[r²SCAN] Hf1 Se2, 2D sheet: hole effective mass m_h* harmonically averaged over directions = 0.199 m_e
[GGA-PBEsol] Hg1 Sn1 Te3 Zn1 in Imm2: density = 6.058 g cm⁻³, mean nearest-neighbor separation = 2.776 angstrom, a = 4.488 angstrom, b-axis lattice constant = 4.526 angstrom, lattice constant c = 20.71 angstrom, avg. NN distance at the Sn site (4 neighbors) = 3.067 angstrom
[GGA-PBEsol] Hf1 Ni2 Si4 Ti1 in Pm: calculated energy band gap = 0.00 eV
[PBE0@PBE] Ga1 Se1, 2D sheet: calculated energy band gap = 3.71 eV
[SevenNet-l3i5 (machine-learned potential)] K1 Na1 Nb1 O6 V1 in Pmmm, constrained to the KNaTaNbO6 lattice: lowest zone-center optical phonon frequency (negative if imaginary) = -554.4 cm^-1
[PBE+D3(BJ)] Ga1 Nb1 O4 in P2/m: avg. NN distance at the O site (3 neighbors) = 2.025 angstrom
[LDA] S1 Se1 Zn2 in Amm2 (remark: doubtful: it includes the strain energy of another functional's geometry): formation energy per atom = -0.41 eV per atom
[WC] PtAu in P-6m2, +1% uniaxial strain along [0001]: calculated energy band gap = 0.00 eV; vs measured: unstrained Au0.5Pt0.5 (alloy): band gap 0 eV (metallic, no gap)
[LDA] Se6 Sn2 V1, 2D sheet, biaxially strained in plane by +0.75%: electronic DOS in a window of about ±0.2 eV centered on the Fermi energy = 0.513 states/eV per atom, DOS spin polarization near E_F = 53.26 %, maximum local spin moment = 0.892 Bohr magnetons
[GGA-PBEsol] As1 Ge2 Sn1 in Pmm2: a = 5.365 angstrom, b-axis lattice constant = 5.388 angstrom, lattice constant c = 2.891 angstrom, density = 6.734 g cm⁻³, mean nearest-neighbor separation = 2.757 angstrom
[LDA] Cd3 P2 in Pn-3m: formation energy per atom = 0.22 eV per atom; vs measured: Cd3 P2 (P42/nmc): formation enthalpy -113 kJ/mol (298 K)
[revTPSS] Al2 Ga1 In1 Sb4 in P1, P1 ordering, 58% unlike pairs (remark: doubtful: it includes the strain energy of another functional's geometry): configurational energy relative to the ordered Cm structure containing 46% unlike pairs = -0.353 meV atom⁻¹
[GGA-PBEsol] hcp Ta in P63/mmc: V/N = 18.1 Å^3/atom; vs measured: Ta (P-421m): volume 18.41 Å³/atom (diffraction)
[non-SCC DFTB (tight binding)] diamond (C), [001] axis strained uniaxially by +4.5%: E(ε) − E(0) = 36.93 meV atom⁻¹, applied uniaxial stress (σ > 0 for tension) = 45.76 GPa
[GGA-PBEsol] siegenite (CoNi2S4), (001)-plane biaxial strain: -1.2%: electronic DOS in a window of about ±0.4 eV centered on the Fermi energy = 0.498 states/eV per atom, E(ε) − E(0) = 3.508 meV atom⁻¹, avg. in-plane stress (+ = tension) = -3.376 GPa
[r²SCAN+rVV10] Ga1 In3 Se4 in Cmmm, +3% strain along [001], no Poisson relaxation: electronic DOS in a window of about ±0.2 eV centered on the Fermi energy = 0.353 states/eV per atom
[PBE+D3(BJ)] In4 S1 Se2 Te1 in P3m1: Voigt–Reuss–Hill shear modulus = 14.10 GPa, Young's modulus E in the Hill approximation = 35.94 GPa, c11 = 60.18 GPa, c12 = 19.39 GPa, c13 = 13.03 GPa
[GGA-PBEsol] SnGa4Se7 in Pc, +0.5% uniaxial strain along [001]: conduction-band effective mass = 0.25 m_e
[GGA-PBEsol] infinite-layer CaCuO2: formation energy per atom = -1.82 eV per atom
[GGA-PBE] antiperovskite Rb3AuO in Pm-3m: formation energy per atom = -0.66 eV per atom
[rSCAN] ε-TiH2, biaxially strained by +1.6% in the (001) plane, cell otherwise fixed: calculated energy band gap = 0.00 eV; vs measured: unstrained TiH2 (phase not stated): band gap 0 eV (a metal, no gap)
[SevenNet-0 (machine-learned potential)] Bi1 O6 Ru1 Ti2 in R3: Voigt–Reuss–Hill shear modulus = 31.59 GPa, Young's modulus E in the Hill approximation = 87.54 GPa, c11 = 167.8 GPa, c12 = 109.8 GPa, c13 = 105.0 GPa, c33 = 170.3 GPa
[PBE+U] LiVSeO4 in Pnma: formation energy per atom = -1.95 eV per atom
[LDA] Al1 Bi2 Ga1 in P3m1, [0001] axis strained uniaxially by -2.4%: calculated energy band gap = 0.00 eV